CoMoN3 in R-3 was studied in TASK, where its computed band gap equals 0.00 eV.
Within r2SCAN meta-GGA, NaCaMgSbTe in P3m1 is found to have a net magnetic moment of 0.00 μB per atom.
Within optB86b-vdW, TaSe2 in R-3m is found to have a net magnetic moment of 0.00 μB per atom.
Within r2SCAN meta-GGA, wurtzite BeO in P63mc is found to have a density of 3.02 g/cm³, an energy above competing phases of -2959 meV/atom and a cohesive energy of 6.28 eV/atom. When it is measured, the density is 3000 kg/m³ (300 K) and the cohesive energy is 6.12 eV per atom (heats of formation).
S3 Th2 in Pnma, orthorhombic was studied in r2SCAN meta-GGA, where its density equals 7.92 g/cm³, its energy above competing phases equals 0 meV/atom, its cohesive energy equals 6.38 eV/atom and its states at Fermi level equals 0.43 per eV per atom. In the lab, S3 Th2 (Pnma) shows a density of 7.87 g/cm³ (given as specific gravity).
The (01-18) surface of Hf2B2N in R-3m was studied in DFT (PBEsol), where its work function equals 3.96 eV.
Within phonons alone in r2SCAN, at 300 K, B4 Mg1 N2 O1 Sc4 in P-3m1, trigonal is found to have a mean free path of electrons at 300 K in r2SCAN, with any correction for spin-orbit coupling of 11.7 nm and a phonon-limited resistivity at 300 K in r2SCAN, with any correction for spin-orbit coupling of 21.39 μΩ cm.
Al1 Sb1 Te1 in Pnma, orthorhombic (temperature: 300) was studied in r2SCAN meta-GGA, where its lattice thermal conductivity along c at 300 K by the Boltzmann equation in r2SCAN equals 2.60 W/(m K).
Within HSE06 hybrid DFT, K2 S4 Si1 in P-1, triclinic is found to have a computed band gap of 3.87 eV.
Within the Boltzmann equation for a metal (on r2SCAN's electron-phonon coupling, with PBEsol's spin-orbit correction), Ac1 Bi1 In1 Sb1 in P2₁/m, monoclinic (spin-orbit: if heavy) is found to have a phonon-limited resistivity at 300 K in r2SCAN, with any correction for spin-orbit coupling of 59.70 μΩ cm, a phonon-limited resistivity at 300 K along the best direction in r2SCAN, with any correction for spin-orbit coupling of 38.41 μΩ cm, a ratio of the highest to the lowest resistivity by direction in r2SCAN, with any correction for spin-orbit coupling of 13.11, a mean free path of electrons at 300 K in r2SCAN, with any correction for spin-orbit coupling of 6.5 nm, a Drude lifetime of the electrons at 300 K in r2SCAN, with any correction for spin-orbit coupling of 8.3 fs and a resistivity at 300 K of a square wire 8 nm wide in r2SCAN, with any correction for spin-orbit coupling of 75.4 μΩ cm.
Within r2SCAN meta-GGA, Mg1 N4 Ti3 in R-3m, rhombohedral is found to have a contrast of the reflectance between polarisations at 555 nm of 5 points.
Within r2SCAN meta-GGA, RuPo2 in Pnnm is found to have a net magnetic moment of 0.00 μB per atom.
Ba2 Cu1 O4 in I4/mmm, tetragonal was studied in r2SCAN meta-GGA, where its volume equals 14.9 Å³ per atom.
the Ga3 Pt12 Sb1 (114) surface in P4/mmm, tetragonal was studied in r2SCAN meta-GGA, where its surface energy equals 1.53 J/m².
Ca4HoO(BO3)3 in Cm was studied in r2SCAN meta-GGA, where its bulk modulus equals 111 GPa.
Ca1 Li2 O4 Ti1 in I-42m, tetragonal was studied in r2SCAN meta-GGA, where its density equals 3.10 g/cm³, its energy above competing phases equals 25 meV/atom and its cohesive energy equals 5.59 eV/atom.
CuB3SeS3 in C2/m was studied in HSE06 hybrid DFT, where its computed band gap equals 2.33 eV.
The (21-31) surface of Nd3Th4N7 in R3 was studied in r2SCAN meta-GGA, where its surface energy equals 1.47 J/m².
Within r2SCAN+rVV10, the ordered PbAs₀.₂₅P₀.₇₅ (0001) surface in R-3, rhombohedral is found to have a work function of 5.05 eV.
Fe2 Mn1 O6 Ti1 in R3, rhombohedral was studied in r2SCAN+U, where its shear modulus equals 82 GPa and its Young's modulus equals 216 GPa.
Within HSE06 hybrid DFT, As1 Pt6 S11 in P2/m, monoclinic is found to have a computed band gap of 0.10 eV.
Within r2SCAN+rVV10, the Ga2 Sc1 (130) surface in Cmcm, orthorhombic is found to have a work function of 4.33 eV.
Within HSE06, with r2SCAN's spin-orbit correction, As1 Mg1 P1 Sn1 in I2₁2₁2₁, orthorhombic (wavelength: 470, thickness: 500, diameter: 20, bias: 1.2, gap: HSE06, bands: semilocal) is found to have a computed band gap in the photodiode of 1.62 eV.
magnesiochromite (MgCr₂O₄) was studied in r2SCAN meta-GGA, where its volume equals 10.3 Å³ per atom. Experiment gives MgCr2O4 (Fd-3m) a volume of 10.33 Å³/atom (diffraction).